Task: estimate the r²SCAN+U result for CoFeP$_4$O$_{12}$ [C2/c].
Answer: volume 12 Å³/atom

Task: estimate the DFT (r2SCAN) result for KCuO [I4/mmm].
Answer: volume 20 Å³/atom
Experimentally, it has a volume of 19.82 Å³/atom (diffraction).